DFT results

When MoPt (Pmma, orthorhombic) is calculated with mBEEF, the volume per atom is 14.7 Å^3/atom.
We ran DFT-LDA on SiGeO4 (Cmmm) and found that its volume per atom is 8.5 Å^3/atom.
We ran GGA-PBEsol on MnZn₁₂ (Im3̄, cubic) and found that its DOS near E_F (about ±0.4 eV) is 0.406 states/eV per atom, its spin polarisation of the electronic states near the Fermi level is -8.93 % and its maximum spin magnetic moment on a single atom is 2.302 Bohr magnetons.
When ZrFeSi (P4/nmm) is calculated with WC, the theoretical bandgap is 0.00 eV.
When Sc₆HfZrO₂ (Cm, monoclinic) is calculated with GGA-PBEsol, the Θ_D (elastic) is 394.3 K.
We ran DFT-LDA on MgMnCoPt (F4̄3m, cubic) (in the unit cell of MgMnRhPt) and found that its theoretical bandgap is 0.00 eV.
We ran r²SCAN on SiGeS₄ (I4̄, tetragonal) ((100)-plane biaxial strain: -3%) and found that its electron effective mass m* is 0.83 m₀.
We ran HSE on MgPb₃S₄ (C2/m, monoclinic) and found that its electron effective mass m* is 0.26 m₀.
We ran MS2 on scandium(III) nitride (ScN) (P6̄m2, hexagonal) and found that its volume per atom is 11.7 Å^3/atom. Experimentally, ScN (Fm-3m) has a volume of 10.94 Å³/atom (diffraction).
When C15 ZrCr₂ (Fd3̄m, cubic) ((111)-plane biaxial strain: +1.5%) is calculated with r²SCAN, the theoretical bandgap is 0.00 eV.
When Zr₃Si (Pmmn, orthorhombic) is calculated with vdW-DF2, the DOS near E_F (about ±0.2 eV) is 0.797 states/eV per atom.
When Ta₆O (C2/m, monoclinic) is calculated with GGA-PBEsol, the volume per atom is 16.1 Å^3/atom.